First-principles data

We ran r2SCAN on the (100) surface of Ag$_{2}$PdO$_{2}$ in Immm, no. 71 (film thickness 10.7 Å) and found that its surface energy per unit area is 1.41 J/m². When a $\mathrm{V_{Sn}}^{0}$ center in ordered Sn$_{0.5}$Si$_{0.5}$O$_{2}$ in Cmmm, no. 65 (24-atom cell, chemical potentials of the pure elements) is calculated with LDA (remark: doubtful: it includes the strain energy of another functional's geometry), the formation energy is 9.87 eV. When the (11-20) surface of CdZnO2 in R3m (10.0 Å film) is calculated with PBE+D3 (remark: doubtful: it includes the strain energy of another functional's geometry), the surface energy per unit area is 0.91 J/m². When a $\mathrm{In_{Cu}}$ center in CuSnO$_{2}$ in P4mm, no. 99 (1 out of 8) is calculated with MACE-MPA-0 (machine-learned potential) (remark: doubtful: it includes the strain energy of another functional's geometry), the energy of substitution is -1.69 eV. We ran PBE on Nb2WCN2 (11-20) in #156 (t_film = 8.8 Å) and found that its surface energy per unit area is 3.02 J/m². When a 2D sheet of MgPbO$_{2}$ in P4mm, no. 99 (2 ML) is calculated with HSE06@PBE, the computed electronic band gap is 3.36 eV. We ran PBE on a 2D sheet of CrCl$_{3}$ and found that its EA is 4.91 eV. In experiments on MgSc2Ga2 (P4/mbm), a = 7.158, c = 3.917 Å (293 K, diffraction). When MgSc$_{2}$Ga$_{2}$ in P4/mbm, no. 127 is calculated with PBEsol, the cell parameter a is 7.249 Å and the cell parameter along the c axis is 3.704 Å. We ran PBEsol on HfTiSi4 in Amm2 and found that its electronic density of states near the Fermi level (within about 0.4 eV) is 0.276 states/eV per atom. We ran r²SCAN+rVV10 on ordered GeS$_{0.5}$Se$_{0.25}$Te$_{0.25}$ in Pm, no. 6 and found that its effective mass of electrons is 0.42 m0. When CuAu-ordered InGaSb2 in P-4m2 is calculated with PET-MAD-S 1.6 (machine-learned potential), the volume per atom is 31.9 Å³/atom. We ran PBE+D3(BJ) on Se substituting for S in demicheleite-(I) (BiSI) in Pnma (1 in 8) and found that its energy of substitution is 0.23 eV. When B4PN3 in Pm-3m is calculated with PBE (remark: doubtful: the cell and its end members may not have kept one structure), the alloy formation enthalpy from the Fm-3m parent compounds BP and BN is 572.4 meV per atom. When CdZnSn2O6 in R3 is calculated with PBEsol, the E$_{f}$ is -1.41 eV per atom. We ran PBEsol on the (110) surface of PtNi$_{4}$Al$_{5}$ in P4/mmm, no. 123 (film thickness 6.1 Å) and found that its surface energy per unit area is 1.68 J/m². When a 2D sheet of Hf$_{2}$ZrSe$_{6}$ in P-31m, no. 162 (2 ML) is calculated with LDA, the valence band maximum below the vacuum level is 5.70 eV. When Nb$_{2}$TiMoS$_{8}$ in Pm, no. 6 is calculated with GFN1-xTB (tight binding), the electronic density of states near the Fermi level (within about 0.4 eV) is 1.106 states/eV per atom and the maximum zone-centre vibrational frequency of the computational cell is 346.4 cm^-1. We ran PBE+D3(BJ) on a sheet of Sn3MgO4 in Amm2 (1 layer) (remark: doubtful) and found that its harmonic mean of the directional hole effective masses is 8.890 m0. When the (110) surface of Ta$_{2}$WRu in P4/mmm, no. 123 (film thickness 9.0 Å) is calculated with PBEsol, the WF is 4.76 eV. When ordered ZnSe$_{0.4}$Te$_{0.6}$ in R3m, no. 160 is calculated with PET-MAD-S 1.6 (machine-learned potential), the E$_{f}$ is -0.68 eV per atom. We ran WC on the (100) surface of ordered CoGe$_{0.5}$Si$_{0.5}$ in P2$_{1}$, no. 4 (film thickness 8.9 Å) and found that its WF is 4.46 eV. When the (11-20) surface of MoCoNiSi$_{3}$ in R3m, no. 160 (film thickness 3.8 Å) is calculated with PBE, the computed electronic band gap is 0.00 eV. We ran WC on a $\mathrm{V_{Zr}}^{0}$ center in ordered ZrGe$_{0.5}$Si$_{0.5}$S in P-4m2, no. 115 (24-atom cell, chemical potentials of the pure elements) (remark: doubtful: it includes the strain energy of another functional's geometry) and found that its formation energy is 4.51 eV. When BiNbAg4Na2Te8 in #38 is calculated with PBE0 (remark: doubtful: the step to a band edge, which was taken from another method's bands, may not hold here), the computed electronic band gap is 0.00 eV. As measured, bulk MoP2 (orthorhombic Cmc21) has a band gap of 0 eV (metallic, no gap). We ran r2SCAN on the (010) surface of MoP2 in Cmc21 (11.2 Å film) and found that its computed electronic band gap is 0.00 eV. We ran SevenNet-l3i5 (machine-learned potential) on the (001) surface of eta-AuSn4 in Ccce (13.0 Å film) and found that its surface energy per unit area is 0.28 J/m². When a $\mathrm{V_{Al}}^{0}$ center (site 2 of 2) in ordered Ga$_{0.5}$Al$_{1.5}$O$_{3}$ in R-3, no. 148 (40-atom cell, chemical potentials of the pure elements) is calculated with PW91 (remark: doubtful: it includes the strain energy of another functional's geometry), the formation energy is 10.97 eV. In the lab, AlN (P63mc) shows an ionisation energy of 9.5 eV (air-exposed epitaxial film, unchanged after sputter and anneal, synchrotron ARUPS). When the (110) surface of AlN in F-43m, no. 216 (film thickness 10.8 Å) is calculated with r2SCAN, the valence band maximum below the vacuum level is 5.75 eV. As measured, bulk Si (Si24, orthorhombic, Cmcm) has a band gap of 1.3 eV (direct, approximate value). We ran PBEsol on the (001) surface of open-framework Si (Si24) (H-terminated 19.1 Å slab) and found that its computed electronic band gap is 0.45 eV. We ran RPBE on a $\mathrm{Bi_{Si}}$ center in HfSiC$_{2}$ in Cmc2$_{1}$, no. 36 (+1.5% biaxial strain in the (10-10) plane (indexed on the ordered cell), 1 in 8) (remark: doubtful: it includes the strain energy of another functional's geometry) and found that its energy of substitution is 3.48 eV. When NbWB4 in P-6m2 is calculated with PBE, the electronic density of states near the Fermi level (within about 0.4 eV) is 0.247 states/eV per atom. When the (11-20) surface of WSiC$_{2}$ in R3m, no. 160 (film thickness 4.7 Å) is calculated with PBE, the surface energy per unit area is 1.90 J/m².